Formula  Symmetry  System  expt.  Functional  Remark  Result
PdSr4Se3  P-6m2  -  -  r²SCAN+rVV10  -  G-modulus 26 GPa; elastic modulus (E) 64 GPa
LiAlGeO4  P4122  (001) surface  -  DFT (r2SCAN)  may be polar  surface energy per unit area 1.67 J m-2
Bi3CoMg4Na4  C2/m  -  -  DFT (r2SCAN)  -  volume per atom 27.8 Å^3/atom
CaPr5C2Br9  Cm  -  -  DFT (r2SCAN)  -  enthalpy of formation -1.67 eV atom⁻¹
AlRuFe6Zr4  P-3m1  -  -  DFT (r2SCAN)  -  G-modulus 73 GPa; elastic modulus (E) 187 GPa
SrLaAlTiO6  Pmmm  -  -  hybrid DFT (HSE06)  -  calculated E_gap 3.98 eV
Mg16Ca7GeF48  C2  -  -  r²SCAN0  -  total magnetic moment per atom 0.00 Bohr magnetons per atom
Rh2O3(III)-type diindium trioxide  -  -  In2O3 (R-3c): volume = 12.61 Å³/atom (diffraction)  r²SCAN+rVV10  -  volume per atom 12.4 Å^3/atom
Cu12Hg5BeIn12S30  Cm  -  -  r²SCANh  -  volume per atom 21.6 Å^3/atom
ordered Zr0.5Ti0.5N  P6_3/mmc  -  -  DFT (r2SCAN)  -  K0 275 GPa
IrGaO4  Cmmm  -  -  DFT (r2SCAN)  -  volume per atom 10.4 Å^3/atom
ZnSc4HfAs6O24  Cm  -  -  DFT (r2SCAN)  -  G-modulus 39 GPa; elastic modulus (E) 91 GPa
Mo17Ti3FeNiS39  P1  -  -  DFT (r2SCAN)  the magnetic order is undecided  largest atomic magnetic moment 3.35 Bohr magnetons; modulus of the electron spin polarization P(EF) 4 %; energy advantage of parallel spin alignment over the best alternative arrangement 1 meV per magnetic atom
tin(II) sulfate (SnSO4)  Pnma  (011) facet  -  r²SCAN+rVV10  the crystal distorts in a learned potential  ionisation potential from a semi-local functional 6.52 eV; depth of the conduction band minimum below the vacuum level in semilocal DFT 2.08 eV
Al2GaMn  I4/mmm  -  -  r²SCAN, from the Fermi surface  -  direction-averaged plasma frequency 4.14 eV
eta2-AlCu  -  (311) facet  -  DFT (r2SCAN)  -  surface energy per unit area 1.44 J m-2
Nb10ZnAl4  P2/m  -  -  DFT (r2SCAN)  -  total magnetic moment per atom 0.00 Bohr magnetons per atom
Ta3IrLa2O12  P-1  (-111) facet  -  DFT (r2SCAN)  -  surface energy per unit area 0.90 J m-2
langasite-type HfGa5La3O14  -  -  -  hybrid DFT (HSE06)  -  calculated E_gap 5.58 eV
Pd8TaTi5  Pmmm  -  -  DFT (r2SCAN)  -  density 9.71 g/cm3; decomposition energy ΔEd (compound minus competing phases) 26 meV/atom; cohesive energy Ec 5.14 eV atom⁻¹; density of states at the Fermi energy 0.74 per eV per atom
ZnTa2O6  Pbcn  -  -  hybrid DFT (HSE06)  -  total magnetic moment per atom 0.00 Bohr magnetons per atom
Cs2SiP2  Ibam  -  -  r²SCAN+rVV10  -  density 3.65 g/cm3; decomposition energy ΔEd (compound minus competing phases) -110 meV/atom; cohesive energy Ec 3.34 eV atom⁻¹
BeSr2Sb2  I-42d  (001) facet  -  r²SCAN+rVV10  -  surface energy per unit area 0.69 J m-2
MgLaGe  P4/nmm  (103) facet  -  DFT (r2SCAN)  -  electron work function 2.72 eV
Zr4C3Bi  P6_3/mmc  -  -  DFT (r2SCAN)  -  K0 163 GPa
HfY2Ca2CO2N2  P4/nmm  -  -  DFT (r2SCAN)  -  density 6.08 g/cm3; decomposition energy ΔEd (compound minus competing phases) 45 meV/atom; cohesive energy Ec 6.41 eV atom⁻¹; density of states at the Fermi energy 0.04 per eV per atom
La2RuPdGe2  P-4m2  -  -  DFT (r2SCAN)  -  volume per atom 22.1 Å^3/atom
Ga3Mo3Ge2As  C2  -  -  r²SCAN+rVV10  -  density 8.88 g/cm3; decomposition energy ΔEd (compound minus competing phases) 54 meV/atom; cohesive energy Ec 4.45 eV atom⁻¹; density of states at the Fermi energy 0.48 per eV per atom
Tb4Gd3CaN8  I4/mmm  neutral point defect V_N, nitrogen-rich environment  -  DFT (r2SCAN)  -  E_form 0.50 eV
Hf4TiN5  I4/m  (310) surface  -  DFT (r2SCAN)  -  electron work function 2.17 eV
In4Tl2AuRbCs  P4/nmm  -  -  r²SCAN+rVV10  -  total magnetic moment per atom 0.00 Bohr magnetons per atom
Ruddlesden–Popper TiLaKO4  -  (001) facet  -  DFT (r2SCAN)  -  surface energy per unit area 0.21 J m-2